Ca3SiO5 (Cm): calculated and measured properties

Volume: calculated: DFT (r2SCAN) 13.15 Å³/atom | expt.: 13.36 Å³/atom (diffraction)